First-principles data

| formula | symmetry | system | experiment | functional | result |
|---|---|---|---|---|---|
| TaNbO5 | Pmn21 | - | - | HSE06@PBE | theoretical electronic band gap 3.99 eV |
| ordered Sn0.25Si0.75 | R3m, no. 160 | +1.5% uniaxial strain along [11-20], other dimensions held | - | AM05 | elastic strain energy 2.289 meV per atom; applied uniaxial stress (σ > 0 for tension) 2.033 GPa |
| PbSi2N4 | P21/m | - | - | PET-OMat-S (machine-learned potential) | modulus of rigidity (Hill average) 59.42 GPa; aggregate Young's modulus Y (VRH) 158.3 GPa; Poisson's ratio (Hill) 0.332; aggregate compressional wave velocity VP 6.427 km s⁻¹; vt (polycrystal) 3.224 km s⁻¹; θD from the mean sound velocity 454.9 K |
| B27 TiSi | - | - | a = 6.55, b = 3.64, c = 4.99 Å (published cell of synthetic TiSi, on the paper's own axes), density = 4.34 g/cm³ (FeB type) | DFT (r2SCAN) | cell length a 6.511 Å; b 3.635 Å; c lattice constant 4.992 Å; mass density 4.270 g/cc; average distance from each atom to its closest neighbor 2.477 Å |